DFT results

At the LDA level, the (100) surface of PbSn4S5 [I4] (4.6 Å film) shows a theoretical smallest direct gap of 0.491 eV.
According to HSEsol, the (100) surface of Li5CuO4 [C2/m] (6.7 Å film) has a theoretical smallest direct gap of 2.365 eV.
According to HSE06, the (001) surface of CuPbAsO4 [P-1] (15.0 Å film) has a theoretical smallest direct gap of 2.855 eV.
At the HSE06 level, the (010) surface of ordered Hg0.4Zn0.6Se0.8Te0.2 [Imm2] (4.2 Å film) shows a theoretical smallest direct gap of 1.758 eV.
According to HSE06, the (11-20) surface of ordered Hg0.5Zn0.5O [R-3m] (8.0 Å film) has a theoretical smallest direct gap of 2.692 eV.
According to HISS, LiNbFeSn [F-43m] has a theoretical smallest direct gap of 1.901 eV.
At the HSE06 level, the (010) surface of Ge2Si2C [Cm] (3.6 Å film) shows a theoretical smallest direct gap of 1.391 eV.
According to HSE06, the (100) surface of Pd2SeS3 [P21] (17.3 Å film) has a theoretical smallest direct gap of 1.611 eV.
According to HSE06, the (100) surface of TlHBr2 [I4/mcm] (14.7 Å film) has a theoretical smallest direct gap of 3.661 eV.
According to r2SCAN, the (100) surface of ordered In0.8Ga0.2As0.2Sb0.8 [I-4m2] (9.0 Å film) has a theoretical smallest direct gap of 0.780 eV.
At the HSE06 level, a thin (11-20)-oriented layer of KBaBi (about 12 Å thick, with Rb for the outermost K) shows a theoretical smallest direct gap of 0.184 eV.
At the HSE06 level, the (010) surface of CsRbTlSb [Imm2] (12.4 Å film) shows a theoretical smallest direct gap of 0.567 eV.
According to HSE06, the (100) surface of SrAgTeF [P4/nmm] (4.3 Å film) has a theoretical smallest direct gap of 1.595 eV.
According to HSE06, the (010) surface of Ge4S2SeTe [P21/m] (9.8 Å film) has a theoretical smallest direct gap of 0.866 eV.
According to HISS, a sheet of orthorhombic SiAs2 [Pbam] (2 layers) has a theoretical smallest direct gap of 2.171 eV.
At the TM level, the (010) surface of SrLaAuSTe2 [Cmcm] (7.2 Å film) shows a theoretical smallest direct gap of 1.111 eV.
At the HSE06 level, the (010) surface of CuBSSe [Cc] (10.8 Å film) shows a theoretical smallest direct gap of 2.339 eV.
According to HSE06, the (010) surface of BeZnS2 [Cm] (3.6 Å film) has a theoretical smallest direct gap of 4.767 eV.
At the rVV10 level, an isolated sheet of ordered W0.75Mo0.25STe [Cm] (2 layers) shows a theoretical smallest direct gap of 1.163 eV.
According to vdW-DF3-opt2, the (10-10) surface of CdZn2S2Se [P63mc] (6.8 Å film) has a theoretical smallest direct gap of 1.656 eV.
At the HISS level, ordered W0.6Mo0.4SSe [Cm] (remark: doubtful: the k-points may have missed a band edge, or a crossing of bands) shows a theoretical smallest direct gap of 2.256 eV.
At the HSE06 level, the (100) surface of Cd2ZnS2Te [Imm2] (8.3 Å film) shows a theoretical smallest direct gap of 2.311 eV.
At the HSE06 level, the (110) surface of BaSn2O3 [C2/c] (5.0 Å film) shows a theoretical smallest direct gap of 2.530 eV.
At the HISS level, a thin (110)-oriented layer of MgF2 (about 10 Å thick, with H for the outermost F) shows a theoretical smallest direct gap of 6.845 eV.
According to TM, a sheet of FeC6Sn2N6 [P-3] (2 layers) (remark: doubtful: the result may have an error that comes from the set-up or the analysis) has a theoretical smallest direct gap of 3.074 eV.
At the HSE06 level, AuGaS2 [R-3m] shows a theoretical smallest direct gap of 2.464 eV.
At the HSEsol level, Ge5Si [C2/m] shows a theoretical smallest direct gap of 0.853 eV.
At the HISS+SOC level, BiNbO4 [C2/c] shows a theoretical smallest direct gap of 4.061 eV and a hole mass (harmonic mean over directions) of 0.698 m_e. Experimentally, BiNbO4 (P-1) has an optical gap of 3.36 eV (at an unstated temperature, by diffuse reflectance, on a polycrystal).
According to HSE06, HgPb2Br4 [C2/m] has a theoretical smallest direct gap of 2.082 eV.
At the PBEsol level, the (100) surface of AlB2PAs2 [Imm2] (8.8 Å film) shows a theoretical smallest direct gap of 0.749 eV.
According to HSE12, the (11-20) surface of BeHgS2 [R3m] (5.6 Å film) has a theoretical smallest direct gap of 3.175 eV.
At the HSE06+D3(BJ) level, ZrTi2Se6 [C2/m] (remark: doubtful) shows a theoretical smallest direct gap of 0.422 eV.